We ran PBE on Mo2AlCsO8 (P-3m1) and found that its bulk modulus is 29 GPa.

When SnBi2Te4 (R-3m) is calculated with r2SCAN+rVV10, the bulk modulus is 32 GPa. As measured, it has a bulk modulus of 35 GPa (synchrotron powder XRD in a diamond anvil cell).